Computed values

EAM (force field) gives TaW (Cmmm) a ΔE (vs. Amm2 phase) of -9.34 meV per atom.
PBEsol gives MgSnCSe (R3m) a theoretical band gap Eg of 0.0 eV.
HSE06 gives Mn2PI (Cm) (-2% uniaxial strain along [100]) a theoretical band gap Eg of 1.9 eV.
r2SCAN gives HfTa₃Cr₂C₆ (C2) (magnetic ordering: ferromagnetic) a net magnetic moment μ of 0.4 μ_B/atom.
PET-OMAD-S (machine-learned potential) predicts that Mg₂AuAg (Fm-3m) (+3% (111) biaxial strain) has an energy difference ΔE with respect to the unstrained lattice of 15.20 meV per atom and a direction-averaged in-plane stress σip (positive for tension) of 4.431 GPa.
LDA predicts that zinc blende Si₀.₅Ge₀.₅ (external pressure of 3 GPa) has a cell length a of 5.437 Å, a density of 4.163 g/cc, a nearest-neighbor distance averaged over all atoms of 2.354 Å, a shortest Si–neighbor distance in the first coordination shell of 2.354 Å, a longest Si–X distance (X = first-shell neighbor) of 2.354 Å and a ΔV/V0 of -3.206 %.
PET-OMat-S (machine-learned potential) gives Sr2ZrCrO6 (P4/mmm) (remark: without LO-TO splitting) an ω_max(Γ) of 759 cm^-1.
rev-vdW-DF2 gives WMo₃Se₂Te₆ (Cm) (ε = -1.5% along [010], all other strain components zero) a nearest-neighbor distance averaged over all atoms of 2.635 Å, a shortest W–neighbor distance in the first coordination shell of 2.544 Å and a longest W–X distance (X = first-shell neighbor) of 2.730 Å.
PBE predicts that an ultrathin sheet of tin monoxide (SnO) (biaxial strain ε∥ = -0.8%) has an ionization potential (IP) of 5.4 eV.
PBEsol predicts that Mg₃SeTe₂ (I-4m2) has a theoretical band gap Eg of 2.1 eV.
r2SCAN gives ordered Hf₀.₅Ti₀.₅O₂ (P-4m2) (remark: doubtful) an effective mass of electrons of 1.18 mₑ.
MACE-MPA-0 (machine-learned potential) predicts that Fe₂IrPd (P4/mmm) (remark: not the ground state) has a lowest Γ-point phonon frequency excluding acoustic modes (imaginary reported as negative) of 83.22 cm^-1.
PBEsol predicts that CaZn₂S₂Se (Imm2) has a formation energy of -1.1 eV per atom.
PET-OMat-S (machine-learned potential) predicts that WNb (Cmmm) (in the unit cell of TaNb) has a bulk modulus of 180 GPa.
Stillinger-Weber (force field) gives ordered Cd₀.₇₅Zn₀.₂₅S (P3m1) (remark: without LO-TO splitting) an ω_max(Γ) of 442 cm^-1.
PBE0 predicts that TiSiC₂ (R3m) (in the unit cell of HfSiC₂) has a theoretical minimum direct energy gap of 2.863 eV.
r2SCAN predicts that VNb2TaC4 (R3m) has a D(E) averaged from about 0.2 eV below to about 0.2 eV above EF of 0.386 states/eV per atom.
PET-MAD-S 1.6 (machine-learned potential) predicts that Ta2Nb3N5 (P-6m2) has a bulk modulus of 280 GPa.
LDA predicts that PdNiZn₂ (P4/mmm) has a D(E) averaged from about 0.2 eV below to about 0.2 eV above EF of 0.424 states/eV per atom and a mean Fermi velocity ⟨vF⟩ of 5.734 10⁵ m/s.
GFN1-xTB (tight binding) gives NbReMo2S8 (P-6m2) (remark: doubtful: it relaxed to a cell whose proportions differ from the given one's by over 8%) a theoretical band gap Eg of 0.0 eV.
PET-OMAD-S+D3(BJ) (machine-learned potential) predicts that wurtzite gallium nitride (P6₃mc) (+1.6% (10-10) biaxial strain) (remark: without LO-TO splitting) has an ω_max(Γ) of 661 cm^-1. Measurements on unstrained GaN (P63mc) find a highest zone-centre phonon of 692 cm⁻¹ (300 K, inelastic x-ray scattering).
PBEsol predicts that Cu₂BiS₃ (P2₁/c) (under uniaxial strain of +1.5% in the [100] direction) has a longest S–X distance (X = first-shell neighbor) of 2.281 Å and an average transverse strain of -0.472 %.
LDA gives zinc blende Sn₀.₅Ge₀.₅ (-3% (001) biaxial strain) a theoretical band gap Eg of 0.0 eV.
PBE gives rubidium aluminate (RbAlO₂) (Pna2₁) (under biaxial strain of -3% in the (001) plane, other dimensions fixed) an effective mass of electrons of 0.39 mₑ.
PBEsol predicts that Fe2CoNi (P4/mmm) has a D(E) averaged from about 0.2 eV below to about 0.2 eV above EF of 1.184 states/eV per atom, a mean Fermi velocity ⟨vF⟩ of 2.370 10⁵ m/s, an electron spin polarization in an energy window around EF of -75.88 % and a highest spin magnetic moment among all atomic sites of 2.664 μB.
WC predicts that CoPt₃Ge₂Si₂ (Pm) has a D(E) averaged from about 0.2 eV below to about 0.2 eV above EF of 0.294 states/eV per atom.
PBE predicts that HfWCrC₃ (P3m1) has a (ρλ)_avg over directions of 24.06 10⁻¹⁶ Ω m², an ab-plane ρ × λ of 25.36 10⁻¹⁶ Ω m² and a ρ × λ parallel to the c axis of 21.82 10⁻¹⁶ Ω m².
rVV10 gives Ga₂Se₂Te (R-3m) a formation energy of -0.3 eV per atom.
LDA gives hcp chromium (P6₃/mmc) a D(E) averaged from about 0.2 eV below to about 0.2 eV above EF of 1.601 states/eV per atom and a mean Fermi velocity ⟨vF⟩ of 3.155 10⁵ m/s.
PBE+D3(BJ) gives Si₂GeO₆ (C222) (remark: doubtful) an orientationally averaged effective hole mass (harmonic average) of 2.989 mₑ.
TPSS predicts that ScAlN2 (R-3m) has a lowest Γ-point phonon frequency excluding acoustic modes (imaginary reported as negative) of 218.5 cm^-1.
PBEsol predicts that ordered AlAs₀.₂₅Sb₀.₇₅ (R3m) has an elastic constant C13 of 31.31 GPa, an elastic constant C33 of 110.8 GPa and an elastic constant C44 of 26.85 GPa.